Sn₅Ge₇ (tin germanide) [C2], +1.5% biaxial strain parallel to (010) / r2SCAN / energy relative to the unstrained cell 2.743 meV/atom / mean in-plane stress, positive in tension 1.285 GPa
zinc blende SiGe / r2SCAN / bulk modulus 86 GPa
hafnium titanate [P2₁/m] / PBE / volume 11.0 Å³/atom
L12 MgAg₃ [Pm3̄m], +1.5% biaxial strain parallel to (001) / EAM (force field) / volume 18.3 Å³/atom; vs experimental value: unstrained MgAg3 (Pm-3m): volume 17.34 Å³/atom (diffraction)
LaBiAl₂O₆ (lanthanum bismuth aluminum oxide) [P4/mmm] / MACE-MPA-0 (machine-learned potential) (remark: without LO-TO splitting) / top optical phonon 650 cm-1
Cs₂Na₂Sb₂O₅ [Cm] / MACE-MPA-0 (machine-learned potential) / lowest optical phonon at the zone centre (negative if imaginary) 34.78 cm⁻¹
Rb2KVF7 [P4/mbm] / PBE+U / largest spin moment on one atom 0.980 μB
HfWN2 [P-6] / PW91 / calculated band gap 0.00 eV